When LuSF in R-3m (strained +1.12% in shear between [0001] and [11-20]) is calculated with r²SCAN, the average nearest-neighbor distance is 2.481 Å, the shortest S nearest-neighbour distance is 2.675 Å and the largest S–ligand distance in the first coordination shell is 2.702 Å. In experiments on unstrained C22F14 (P21/c), the volume is 11.07 Å³/atom (173 K, diffraction). We ran r2SCAN+rVV10 on C22F14 in P21/c (-1% biaxial strain in the (010) plane) and found that its V/N is 10.3 Å^3/atom. When InGaSb2 in P-4m2 is calculated with GGA-PBEsol, the V/N is 25.0 Å^3/atom. We ran GW (G0W0@r2SCAN) on C10H8N2S2 in P21/c (at p = 1 GPa) and found that its computed E_gap is 4.63 eV. We ran GGA-PBEsol on RbAgPtF6 in P312 and found that its K0 is 24 GPa. We ran r²SCAN on NbMoIr2Co4 in Cmmm and found that its density of electronic states g(E) within roughly 0.2 eV on either side of the Fermi level is 0.456 states/eV per atom, its electron spin polarization in an energy window around EF is -33.84 % and its highest spin magnetic moment among all atomic sites is 0.832 μ_B. When Co2PdFe4 in I4mm is calculated with r²SCAN, the density of electronic states g(E) within roughly 0.2 eV on either side of the Fermi level is 0.481 states/eV per atom, the electron spin polarization in an energy window around EF is -52.48 % and the highest spin magnetic moment among all atomic sites is 3.010 μ_B. When MgHg4S3Se2 in R3m is calculated with MACE-MPA-0 (machine-learned potential), the V/N is 27.8 Å^3/atom. When orthorhombic YbFeO3 in Pnma is calculated with BEEF-vdW (remark: 4f moments left out), the density of electronic states g(E) within roughly 0.4 eV on either side of the Fermi level is 0.613 states/eV per atom, the electron spin polarization in an energy window around EF is -57.56 % and the highest spin magnetic moment among all atomic sites is 2.368 μ_B. We ran PET-MAD-S 1.6+D3(BJ) (machine-learned potential) on In2TeSe in P-6m2 (P-6m2 order with 0% unlike pairs) and found that its GH is 15.27 GPa, its aggregate Young's modulus Y (VRH) is 38.59 GPa, its stiffness matrix element C11 is 61.54 GPa, its stiffness matrix element C12 is 20.60 GPa, its stiffness matrix element C13 is 12.88 GPa and its stiffness matrix element C33 is 37.96 GPa. Measurements on InAs (F-43m) find a microindentation hardness of 380 kgf/mm², a longitudinal speed of sound of 4.2 km/s, a transverse speed of sound of 2.35 km/s and a Debye temperature of 249 K (bulk value). When InAs in Pa-3 is calculated with PET-OMat-S (machine-learned potential), the empirically estimated Vickers hardness is 3.689 GPa, the polycrystalline longitudinal sound velocity is 3.670 km/s, the polycrystalline transverse sound velocity is 2.045 km/s and the Debye temperature from elastic constants is 226.1 K. We ran TPSS on orthorhombic perovskite FeTiO3 (remark: not the ground state) and found that its magnetic moment is 0.80 μB/atom. When D019 Mn3Ga in P63/mmc (at 4 GPa) is calculated with PET-OMat-S (machine-learned potential) (remark: not the ground state), the V/N is 11.5 Å^3/atom. We ran r²SCAN on Zr2CoNi3Ge3 in Amm2 (biaxially strained by +2% in the (001) plane) and found that its computed E_gap is 0.00 eV. We ran r2SCAN+rVV10 on TaCoIrAl5 in P2 (Pmm2 ordering) and found that its density of electronic states g(E) within roughly 0.4 eV on either side of the Fermi level is 0.446 states/eV per atom. We ran PBEsol+DMFT on D019 Fe3Ga (biaxially strained by -3% in the (0001) plane) and found that its largest long-lived d-shell local moment in the paramagnetic state is 1.311 μ_B, its largest instantaneous d-shell magnetic moment is 2.107 μ_B and its mass enhancement m*/m is 3.356.